DFT results

Ba2PbO4 in No. 55 / r²SCAN / mass density 7.231 g/cm^3 / avg. NN distance rNN 2.338 Å / cell parameter a 6.534 Å / length of lattice vector b 10.64 Å / c lattice constant 3.606 Å / mean bond length between the Ba site and its 7 nearest neighbours 2.748 Å [lab value: Ba2PbO4 (tetragonal, I4/mmm): density = 7.34 g/cm³]
GaAl2BN4 in No. 121 / PBE / mass density 4.142 g/cm^3 / avg. NN distance rNN 1.733 Å
Ca2RuNbO6 in P4/mmm / PBE / mass density 4.898 g/cm^3 / avg. NN distance rNN 2.106 Å / cell parameter a 3.984 Å / c lattice constant 7.907 Å / mean bond length between the Ca site and its 12 nearest neighbours 2.819 Å
Cs2PbSe3 in No. 12 / r²SCAN / mass density 4.650 g/cm^3 / avg. NN distance rNN 2.942 Å / cell parameter a 15.09 Å / length of lattice vector b 7.607 Å / c lattice constant 10.79 Å / lattice angle β of the conventional cell 125.0 degrees
ZnFe2Se4 in Fd-3m / PBE (remark: not the ground state) / mass density 6.103 g/cm^3 / avg. NN distance rNN 2.429 Å / cell parameter a 10.24 Å / mean bond length between the Fe site and its 6 nearest neighbours 2.423 Å
InNaO in P4/mmm / PBEsol / mass density 5.129 g/cm^3 / avg. NN distance rNN 2.271 Å / cell parameter a 3.347 Å / c lattice constant 4.445 Å / mean bond length between the Na site and its 2 nearest neighbours 2.367 Å
PbBeS2 in No. 187 / r²SCAN+rVV10 / mass density 4.703 g/cm^3 / avg. NN distance rNN 2.341 Å / cell parameter a 3.588 Å / c lattice constant 17.76 Å / mean bond length between the Be site and its 3 nearest neighbours 2.072 Å
CsLiSO4 in No. 173 / PBE / mass density 3.297 g/cm^3 / avg. NN distance rNN 1.802 Å / cell parameter a 5.508 Å / c lattice constant 9.045 Å / mean bond length between the Cs site and its 9 nearest neighbours 3.241 Å
PbCdSb4O12 in No. 162 / PBEsol / mass density 6.740 g/cm^3 / avg. NN distance rNN 2.047 Å / cell parameter a 5.288 Å / c lattice constant 10.16 Å / mean bond length between the Cd site and its 6 nearest neighbours 2.328 Å
LuScAl2O6 in P4/mmm / PBEsol / mass density 6.396 g/cm^3 / avg. NN distance rNN 1.963 Å / cell parameter a 3.635 Å / c lattice constant 7.269 Å / mean bond length between the Sc site and its 12 nearest neighbours 2.561 Å
RbAuTe2 in No. 194 / PBEsol / mass density 6.916 g/cm^3 / avg. NN distance rNN 3.043 Å / cell parameter a 4.189 Å / c lattice constant 16.99 Å / mean bond length between the Au site and its 6 nearest neighbours 2.830 Å
Ge2HfSnO6 in No. 123 / PBEsol / mass density 6.796 g/cm^3 / avg. NN distance rNN 2.173 Å / cell parameter a 4.049 Å / c lattice constant 8.023 Å / mean bond length between the Ge site and its 12 nearest neighbours 2.855 Å
W3ReO12 in No. 229 / PBE / mass density 6.899 g/cm^3 / avg. NN distance rNN 1.903 Å / cell parameter a 7.649 Å / mean bond length between the Re site and its 6 nearest neighbours 1.892 Å
Ga3PBiSb in No. 44 / PBE / mass density 5.688 g/cm^3 / avg. NN distance rNN 2.587 Å / cell parameter a 4.272 Å / length of lattice vector b 4.272 Å / c lattice constant 18.27 Å / mean bond length between the Bi site and its 4 nearest neighbours 2.726 Å
SnOS in No. 129 / PBE+D3(BJ) / mass density 5.890 g/cm^3 / avg. NN distance rNN 2.395 Å / cell parameter a 3.551 Å / c lattice constant 7.459 Å / mean bond length between the Sn site and its 4 nearest neighbours 2.180 Å [lab value: SnOS (phase not stated): density = 5.31 g/cm³ (experimental, not X-ray)]
NaNbO3 in No. 38 / PBEsol / mass density 4.407 g/cm^3 / avg. NN distance rNN 2.016 Å / cell parameter a 3.912 Å / length of lattice vector b 5.594 Å / c lattice constant 5.644 Å / mean bond length between the Na site and its 12 nearest neighbours 2.806 Å [lab value: NaNbO3 (orthorhombic, Pbcm): density = 4.55 g/cm³]
hexagonal Na3Bi in No. 194 / r²SCAN / mass density 3.916 g/cm^3 / avg. NN distance rNN 3.191 Å / cell parameter a 6.971 Å / c lattice constant 5.600 Å / mean bond length between the Na site and its 12 nearest neighbours 3.489 Å [lab value: density = 3.7 g/cm³, a = 5.448 Å (X-ray diffraction)]
rock-salt ScSb in Fm-3m, +1% uniaxial strain along [001] / LDA / mass density 5.772 g/cm^3 / avg. NN distance rNN 2.873 Å / minimum first-shell distance around Sb 2.873 Å / longest center-to-vertex distance in the Sb coordination polyhedron 2.905 Å / mean ε_trans -0.117 %
CdAs2O6 in No. 162 / PBEsol / mass density 5.899 g/cm^3 / avg. NN distance rNN 1.902 Å / cell parameter a 4.880 Å / c lattice constant 4.889 Å / mean bond length between the Cd site and its 6 nearest neighbours 2.312 Å [lab value: a = 4.827, c = 4.866 Å (293 K, diffraction)]
CoZnO2 in P1 / PBE / mass density 5.376 g/cm^3 / avg. NN distance rNN 1.974 Å / cell parameter a 3.232 Å / length of lattice vector b 5.652 Å / c lattice constant 6.190 Å / mean bond length between the Co site and its 4 nearest neighbours 1.978 Å
PdCoB2 in Pmn21 / PBEsol / mass density 8.676 g/cm^3 / avg. NN distance rNN 1.976 Å / cell parameter a 3.023 Å / length of lattice vector b 5.958 Å / c lattice constant 3.974 Å / mean bond length between the Pd site and its 7 nearest neighbours 2.386 Å
CsKAgScCl6 in No. 129 / PBEsol / mass density 3.317 g/cm^3 / avg. NN distance rNN 2.708 Å / cell parameter a 7.250 Å / c lattice constant 10.24 Å / mean bond length between the Sc site and its 6 nearest neighbours 2.470 Å
InAs in No. 194 / PBE / mass density 6.524 g/cm^3 / avg. NN distance rNN 2.892 Å / cell parameter a 4.028 Å / c lattice constant 6.873 Å / min. NN distance for In 2.892 Å [lab value: InAs (zincblende, F-43m): density = 5.7 g/cm³ (298 K)]
In2B2AsSb3 in No. 25 / r²SCAN / mass density 5.847 g/cm^3 / avg. NN distance rNN 2.423 Å / cell parameter a 4.008 Å / length of lattice vector b 4.026 Å / c lattice constant 12.17 Å / mean bond length between the B site and its 4 nearest neighbours 2.344 Å